Benchmark for MnC2O4·3H2O (Pcca)

Volume
- calculated, r2SCAN+U+rVV10: 10 Å³/atom
- measured: 10.62 Å³/atom (292 K, diffraction)
- measured: 10.60 Å³/atom (293 K, diffraction)